First-principles data

Task: estimate the SevenNet-l3i5 (machine-learned potential) result for Ti5NbNi6 in Immm (remark: without LO-TO splitting).
Answer: highest-frequency Γ mode without LO–TO splitting 270 cm-1

Experimentally, NpAs (Fm-3m) has a volume of 24.67 Å³/atom (diffraction).
Q: What does DFT (PBEsol) give for NpAs in Fm-3m?
A: The cell volume per atom is 23.2 Å³/atom.

Task: estimate the DFT (PBEsol) result for SrCr4Se8 in R-3m (AFM, alternating (10-10) planes).
Answer: mean density of states in a window of roughly ±0.4 eV centred on E_F 0.461 states/eV per atom, maximum site-projected spin moment 2.551 μB and energy relative to the FM-initialized state -19.78 meV per Cr atom

Task: estimate the DFT (PBEsol) result for Yb4SiSe3 in P2/c (remark: doubtful: the average over energy may be far from the value at the Fermi level itself, and can even change the other way).
Answer: mean density of states in a window of roughly ±0.4 eV centred on E_F 5.532 states/eV per atom

Task: estimate the HSE06+BSE result for GeP2O6F2 in P-3 (lattice parameters set to TiP2O6F2 values).
Answer: ground-state direct-exciton binding energy 1.576 eV, first bright exciton energy E_X 5.606 eV and n(589 nm) with excitonic effects 1.637

Q: What does DFT (PBEsol) give for Na2Mn3Cl8 in R-3m (parallel (FM) spin order)?
A: The calculated E_g is 1.63 eV.

Q: What does DFT (PBEsol) give for InSb in Cmcm?
A: The mean density of states in a window of roughly ±0.4 eV centred on E_F is 0.379 states/eV per atom and the total energy with respect to the C2/m structure is -90.53 meV atom⁻¹.

Task: estimate the MACE-MPA-0 (machine-learned potential) result for CuAgNi2Al2 in Amm2 (remark: doubtful: it relaxed to a cell whose proportions differ from the given one's by over 8%).
Answer: formation enthalpy -0.28 eV per atom

Q: What does DFT-LDA give for ZnSn3O4 in P4mm?
A: The m_h* (harmonic average over directions) is 0.914 mₑ.

Q: What does DFT (r2SCAN) give for Zn6SSe2Te3 in Pmm2?
A: The static relative permittivity is 10.2.

Task: estimate the DFT (PBEsol) result for Ru2Co3Si10 in R-3m.
Answer: formation enthalpy -0.48 eV per atom

Q: What does GFN1-xTB (tight binding) give for Rh6Pt in C2/m?
A: The cell volume per atom is 14.8 Å³/atom.